Computed values

At the HSE06 level, tetragonal Sr8Bi5Cl in I-4, tetragonal shows a highest Γ-point phonon frequency without LO–TO splitting (HSE06) of 139 cm⁻¹, an integrated molar absorption coefficient of the strongest IR line at the HSE06 level of 487 km/mol per formula unit, a volume-normalised total infrared band strength at the HSE06 level of 4.66 km/mol per Å³, a HSE06 IR intensity ratio I_max/ΣI of 20 % and a frequency ω of the mode with the highest IR intensity at the HSE06 level of 109 cm⁻¹.
According to r2SCAN+rVV10, the (01-1) surface of Te2Se3Br in P-1 has an ionisation energy of 6.04 eV.
At the HSE06 level, orthorhombic Y2BeO4 in Pnma, orthorhombic shows a lattice contribution to the a-axis thermal conductivity at room temperature (HSE06 + BTE) of 3.58 W/m-K, a phononic thermal conductivity κph parallel to the crystallographic b axis at room temperature from the BTE at the HSE06 level of 5.24 W/m-K, a component of the lattice thermal conductivity tensor along c at room temperature (DFT-HSE06, BTE) of 3.64 W/m-K, a MFP below which phonons contribute 50% of κ_lat at room temperature (HSE06, BTE) of 28.0 nm, an isotropic average of κl at room temperature in the absence of isotopic disorder (HSE06 Boltzmann transport calculation) of 4.16 W/m-K and a 4ph share of the total scattering rate of heat-carrying phonons at room temperature (HSE06 phonon BTE) of 13.8 %.
At the r2SCAN level, tetragonal SrAg12 in I4/mmm, tetragonal shows an electrical resistivity of a square nanowire 8 nm wide at room temperature (r2SCAN, with any SOC correction) of 21.9 μΩ-cm, a Drude relaxation time at room temperature (r2SCAN, with any spin-orbit correction) of 17.3 fs, an electrical resistivity due to phonon scattering at 77 K in the Ziman approximation, using r2SCAN with any correction for spin-orbit interaction of 1.66 μΩ-cm, a bare plasma frequency from the r2SCAN functional, after any correction for spin-orbit effects of 6.10 eV, a (1/ρ)(dρ/dT) of the phonon-limited resistivity at room temperature in r2SCAN with any SOC correction of 0.342 % per K and a resistivity anisotropy ρ_max/ρ_min (r2SCAN, with any spin-orbit correction) of 1.22.
At the r2SCAN+U level, YCu3Cr4O12 in Im-3 shows an atomic volume of 9.6 Å³/atom.
At the RPBE level, PtSbS in P213 (compare: mixture) shows an Eg (RPBE) of 0.00 eV. Experimentally, PtSbS (P213) has a band gap of 0 eV (a metal, no gap).
At the r2SCAN level, the (0001) surface of hexagonal WRu3 in P63/mmc, hexagonal shows a vacuum work function of 4.67 eV.
According to r2SCAN, Pt5Te4 in P21/c has a modulus of elasticity in shear of 41 GPa and an E of 110 GPa.
According to HSE06, PdSeO4 in C2/c (temperature: 300) has a component of the lattice thermal conductivity tensor along c at room temperature (DFT-HSE06, BTE) of 7.55 W/m-K.
At the vdW-DF-cx level, orthorhombic HfMoSi in Pnma, orthorhombic shows a density of 10.29 g/cm^3, an energy above the convex hull of competing phases of -57 meV per atom and a Fermi-level density of states of 0.44 per eV per atom.
According to r2SCAN+rVV10, the (211) surface of tetragonal CuMg2InS4 in I-42m, tetragonal has a specific surface energy of 0.85 J m-2.
According to HSE06, orthorhombic CuPdSbS3 in P212121, orthorhombic (temperature: 300) has a lattice thermal conductivity along the most conductive direction at room temperature from the Boltzmann transport equation with HSE06 of 4.36 W/m-K, an isotropic average of κl at room temperature in the absence of isotopic disorder (HSE06 Boltzmann transport calculation) of 3.12 W/m-K, a 4ph share of the total scattering rate of heat-carrying phonons at room temperature (HSE06 phonon BTE) of 7.8 %, a MFP below which phonons contribute 50% of κ_lat at room temperature (HSE06, BTE) of 72.1 nm, a lattice contribution to the a-axis thermal conductivity at room temperature (HSE06 + BTE) of 2.41 W/m-K and a phononic thermal conductivity κph parallel to the crystallographic b axis at room temperature from the BTE at the HSE06 level of 4.36 W/m-K.
At the r2SCAN+rVV10 level, ZrNiAl-type LaPtSn shows an E_f of -1.17 eV per atom.
At the r2SCAN level, rhombohedral HfTi6Sn4 in R-3m, rhombohedral shows a modulus of elasticity in shear of 45 GPa and an E of 119 GPa.
At the HSE06 level, monoclinic Ca2ZnAsN in P21/m, monoclinic shows a lattice contribution to the a-axis thermal conductivity at room temperature (HSE06 + BTE) of 3.87 W/m-K, a phononic thermal conductivity κph parallel to the crystallographic b axis at room temperature from the BTE at the HSE06 level of 4.81 W/m-K, a component of the lattice thermal conductivity tensor along c at room temperature (DFT-HSE06, BTE) of 2.66 W/m-K, a MFP below which phonons contribute 50% of κ_lat at room temperature (HSE06, BTE) of 39.2 nm, an isotropic average of κl at room temperature in the absence of isotopic disorder (HSE06 Boltzmann transport calculation) of 3.87 W/m-K and a 4ph share of the total scattering rate of heat-carrying phonons at room temperature (HSE06 phonon BTE) of 5.2 %.
At the G0W0@r2SCAN level, ilmenite-type TlSbO3 in R-3, rhombohedral shows a calculated smallest vertical QP gap minus fundamental QP gap (G₀W₀ without e–h interaction) of 0.31 eV.
According to PBEsol, tetragonal Y4SbSe3 in I4/mmm, tetragonal has a magnetization M of 0.00 μB/atom.
According to Boltzmann equation in r2SCAN+U, tetragonal WMo2O6 in P42/mnm, tetragonal has a wave-like tunneling fraction of the lattice thermal conductivity at room temperature from the Boltzmann transport equation with r2SCAN+U of 1.43 % and an average frequency-normalised phonon broadening at room temperature at the r2SCAN+U level of 0.8 %.
At the r2SCAN level, the (103) surface of chalcopyrite ZnSnP2 in I-42d, tetragonal shows a specific surface energy of 0.91 J m-2.
According to r2SCAN, orthorhombic Y2RhSi in Amm2, orthorhombic has a superconducting gap variation over the Fermi surface (r2SCAN) of 51 %, a clean-limit coherence length (r2SCAN) of 250 nm, a clean-limit London penetration depth (r2SCAN) of 84 nm, a λ⟨ω²⟩ (r2SCAN) of 131 meV² and an α²F-weighted log-average phonon energy from r2SCAN of 11.4 meV.
At the PBEsol level, tetragonal Ca5GeSi2 in I4/mcm, tetragonal shows a B0 of 42 GPa.
At the r2SCAN+rVV10 level, the (10-11) surface of TlSn2Se3 in P-3m1 shows a specific surface energy of 0.37 J m-2.
According to a fit to the RPA's screening (on r2SCAN's bands), CuCd2AlS4 in I-4 has an inverse screening radius of 1.25 Å⁻¹.
According to r2SCAN, the (010) surface of orthorhombic In4AsP3 in Amm2, orthorhombic has a specific surface energy of 0.68 J m-2.